Simulation summary

Experiment gives LuPO4 (I41/amd) a band gap of 8.3 eV. According to PBEsol, LuPO4 (P4/nbm) has a theoretical smallest direct gap of 4.726 eV.
According to GW (G0W0 from HSE06), AlIn3N4 (Pm, No. 6) has a theoretical smallest direct gap of 1.550 eV.
In experiments on unstrained CdS (P63mc), the band gap is 2.5 eV (298 K). At the LDA level, CdS (P42/mnm, No. 136) (under uniaxial strain of -1.2% in the [110] direction) shows a theoretical smallest direct gap of 0.939 eV.
At the HISS level, As3AlN4 (R3m) (remark: doubtful: it relaxed to a cell whose proportions differ from the given one's by over 8%) shows a theoretical smallest direct gap of 1.480 eV.
According to HSE06+D3(BJ), AlSbSiS (P3m1, No. 156) has a theoretical smallest direct gap of 1.482 eV.
At the WC level, Zn3CdTe4 (P-4m2, No. 115) shows a theoretical smallest direct gap of 0.866 eV.
According to r²SCANh, CdScTlF6 (P312, No. 149) has a theoretical smallest direct gap of 5.686 eV.
According to HSE06, Ba2AuInO4 (P4/mmm) has a theoretical smallest direct gap of 3.248 eV.
Measurements on unstrained SiC (3C, F-43m) find a smallest direct gap of 6.0 eV (298 K). At the PBEsol level, 4H-SiC (+3% equibiaxial strain in (10-10), other strain components zero) shows a theoretical smallest direct gap of 3.094 eV.
In the lab, Na2SrSnS4 (trigonal, R3c) shows a band gap of 3.12 eV. According to HSEsol, Na2SrSnS4 (I-42m) has a theoretical smallest direct gap of 3.448 eV.
According to HSE06, Sr2TiSnO6 (I4/m) has a theoretical smallest direct gap of 4.808 eV.
As measured, ZrSe2 (P-3m1) has a smallest direct gap of 1.61 eV. At the PBEsol level, ZrSe2 (P21/m) shows a theoretical smallest direct gap of 0.677 eV.
As measured, GeO2 (P3121) has a band gap of 6.6 eV (hexagonal, quartz type). At the HSE06 level, α-quartz GeO2 shows a theoretical smallest direct gap of 5.574 eV.
According to HSE06, B3PAsSb (P3m1, No. 156) (under uniaxial strain of -1.6% in the [0001] direction) has a theoretical smallest direct gap of 2.199 eV.
At the B1WC level, HgZnTe2 (P3m1, No. 156) shows a theoretical smallest direct gap of 0.926 eV.
As measured, unstrained BaO (NaCl type, Fm-3m) has a smallest direct gap of 3.98 eV (single crystal, 2 K, direct gap at X point). According to AM05, B8 BaO (-2% isotropic strain within the (10-10) plane) has a theoretical smallest direct gap of 2.385 eV.